Simulation summary

compound, space group, case, measured, functional, result
Cd3SnSe4, P4/mmm, -, -, revPBE, D(E) averaged from about 0.2 eV below to about 0.2 eV above E_F 0.146 states/eV per atom
NaZnSb, P4/nmm, biaxially strained by +1% in the (001) plane, -, PET-OMAD-S (machine-learned potential), "E(ε) − E(0) 1.038 meV/atom; average in-plane normal stress (+ tensile, − compressive) 0.683 GPa"
A15 Mo3Ga, -, lattice fixed to that of Mo3Al, -, DFT-PBEsol, λ 0.425; electronic mean free path at T = 300 K 5.717 nm
WIr2Cu, P4/mmm, lattice fixed to that of WIr2Al, -, DFT-PBEsol, in-plane ρλ product 5.492 10⁻¹⁶ Ω m²; ρ × λ parallel to the c axis 8.205 10⁻¹⁶ Ω m²
ZnTe, F-43m, biaxially strained by +1% in the (111) plane, "unstrained ZnTe (zincblende, F-43m): bulk modulus 51 GPa", DFT-PBEsol, bulk elastic modulus 49 GPa
Mo, Im-3m, +1% [111] uniaxial strain, unstrained Mo (Im-3m): volume 15.58 Å³/atom (diffraction), DFT-PBEsol, mean atomic volume 15.4 Å3/atom
TaHfC2, P4/mmm, -, -, rSCAN, calculated electronic band gap 0.00 eV
NiZn3, P4/mmm, -, -, DFT-r2SCAN, "D(E) averaged from about 0.2 eV below to about 0.2 eV above E_F 0.353 states/eV per atom; Fermi velocity averaged over the Fermi surface 6.772 10⁵ m/s; unscreened plasma energy averaged over polarisation directions 7.356 eV; in-plane Drude plasma frequency 7.204 eV; intraband plasma energy for polarisation parallel to the c axis 7.652 eV; bulk resistivity × MFP, directional mean 8.410 10⁻¹⁶ Ω m²"
WCo2Ag, P4/mmm, lattice fixed to that of TaCo2Ag, -, DFT-PBE, D(E) averaged from about 0.2 eV below to about 0.2 eV above E_F 1.328 states/eV per atom; Fermi velocity averaged over the Fermi surface 2.130 10⁵ m/s; largest local spin magnetic moment μ_spin 0.000 μ_B; degree of spin polarisation around E_F 41.87 %
ordered Cd0.5Hg0.5S, P3m1, at 6 gigapascals, -, DFT-PBEsol, softest optical mode frequency at q = 0 (negative if unstable) 14.64 cm⁻¹
TaN, P63/mmc, -, volume 9.89 Å³/atom (diffraction), DFT-PBE, mean atomic volume 10.7 Å3/atom
ScGaAl2N4, P-42m, biaxially strained by +3.6% in the (001) plane, -, MACE-MPA-0 (machine-learned potential), softest optical mode frequency at q = 0 (negative if unstable) 181.9 cm⁻¹
L12 ScGa3, Pm-3m, -0.75% biaxial strain in the (111) plane, -, DFT-PBE, softest optical mode frequency at q = 0 (negative if unstable) 128.7 cm⁻¹
YTi3N4, Pm-3m, -, -, DFT-PBEsol, D(E) averaged from about 0.4 eV below to about 0.4 eV above E_F 0.402 states/eV per atom; shear modulus (VRH average) 170.4 GPa; VRH-averaged elastic modulus E 416.1 GPa; highest phonon frequency at q = 0 for the cell used in the calculation 704.2 cm⁻¹; enthalpy of mixing ΔH_mix from the Fm-3m end members YN and TiN 229.1 meV/atom; Poisson's ratio from the Hill-averaged bulk and shear moduli 0.221
LaIn3, Pm-3m, +1.5% [110] uniaxial strain, -, DFT-PBEsol, "D(E) averaged from about 0.2 eV below to about 0.2 eV above E_F 0.526 states/eV per atom; unscreened plasma energy averaged over polarisation directions 5.748 eV; bulk resistivity × MFP, directional mean 12.27 10⁻¹⁶ Ω m²; E(ε) − E(0) 1.605 meV/atom; uniaxial stress (+ tensile, − compressive) 1.281 GPa"
half-Heusler LuPtSb, F-43m, -, -, DFT-PBEsol, shear modulus (VRH average) 55.01 GPa; VRH-averaged elastic modulus E 142.5 GPa; c11 181.6 GPa; c12 83.00 GPa; c44 59.19 GPa; Poisson's ratio from the Hill-averaged bulk and shear moduli 0.295